1. Sn$_2$Ge$_4$Se$_3$Te$_3$ in Cm, no. 8, (010)-oriented surface, 12.5 Å thick layer: HSE06@PBE calculated direct gap E$_g$,dir 0.933 eV
2. MgBe2PN in C2/m: DFT (PBE) (remark: doubtful: it includes the strain energy of another functional's geometry) formation energy referenced to the P-3m1 phases of MgBe$_2$N$_2$ and MgBe$_2$P$_2$ 226.8 meV/atom
3. cubic aluminium phosphide: PBEsol+D3(BJ) atomic volume 20 A^3/atom
4. ordered HfSe$_{0.5}$S$_{0.5}$Te, free-standing 2D crystal: DFT (PBE) a-axis length 3.829 Å, mean nearest-neighbour (NN) spacing 2.688 Å, distance between the outermost atomic planes 3.398 Å, average nearest-neighbor distance around Se (CN = 3) 2.684 Å, average nearest-neighbor distance around S (CN = 3) 2.544 Å
5. La$_4$InSnGe$_4$ in P4/m, no. 83, neutral Sn-on-Ge antisite defect, 30-atom cell, μ$_i$ = μ$_i$(pure element): SevenNet-l3i5 (machine-learned potential) energy of formation 0.3 eV
6. ordered Mg$_{0.5}$Zn$_{0.5}$Se in Cm, no. 8, N-for-Se substitution (site 3 of 4), doped with 25% nitrogen: DFT (PBEsol) a-axis length 15.09 Å, unit-cell parameter b 3.421 Å, unit-cell parameter c 7.134 Å, ⟨d$_{NN}$⟩ (dopant site, 4-fold coordination) 1.981 Å, ΔV$_{atom}$/V$_{atom}$ -17.02 %
7. rocksalt lead(II) telluride: rev-vdW-DF2 a-axis length 6.515 Å, theoretical density 8.040 g/cc, mean nearest-neighbour (NN) spacing 3.258 Å, average nearest-neighbor distance around Te (CN = 6) 3.258 Å; vs experiment: a = 6.454 Å (300 K), density = 8242 kg/m³ (cubic, 300 K)
8. alpha-cristobalite silicon dioxide, (001)-oriented surface, 8.8 Å thick layer: HSE06@PBE valence band maximum below the vacuum level 9.5 eV; vs experiment: SiO2 (amorphous): ionisation energy = 9.4 eV
9. Cu$_5$Zn in P-3m1, no. 164, (10-10)-oriented surface, 4.4 Å thick layer: DFT (PBEsol) (remark: doubtful) electronic DOS in a window of about ±0.2 eV centered on the Fermi energy 0.386 states/eV per atom
10. cubic gallium(III) arsenide: PET-OMAD-S (machine-learned potential) arithmetic mean of the Voigt and Reuss shear moduli 37.47 GPa, E$_{Hill}$ 93.97 GPa, c$_{11}$ 96.98 GPa, c$_{12}$ 46.94 GPa, c$_{44}$ 49.12 GPa; vs experiment: shear modulus = 46.6 GPa, Young's modulus = 119 GPa (single crystal), C11 = 119.04 GPa (β-ZnS type, single crystal, 298 K), C12 = 56.6 GPa (zincblende), C44 = 59.44 GPa (β-ZnS type, single crystal, 298 K)
11. YSc$_2$In$_2$N$_5$ in C2/m, no. 12, (110)-oriented surface, 9.4 Å thick layer: rev-vdW-DF2 valence band maximum below the vacuum level 4.2 eV
12. CaCd$_2$C$_3$N$_6$ in C2/m, no. 12, (010)-oriented surface, 16.0 Å thick layer: DFT (LDA) electron affinity χ 3.0 eV
13. InPS4 in I-4, Sn substituting for P, 1 in 5: DFT (LDA) substitution energy E$_{sub}$ 1.5 eV
14. ordered PbZr$_{0.5}$Ti$_{0.5}$O$_3$ in Pmm2, no. 25, neutral O vacancy (next to 1 Ti and 1 Zr), 30-atom cell, μ$_i$ = μ$_i$(pure element): DFT (PBE) energy of formation 4.9 eV
15. WMoN in I4$_1$md, no. 109, (110)-oriented surface, 7.5 Å thick layer: DFT (PBEsol) workfunction 4.3 eV
16. FeB-type zirconium monogermanide: PET-OMat-S (machine-learned potential) heat of formation -0.8 eV per atom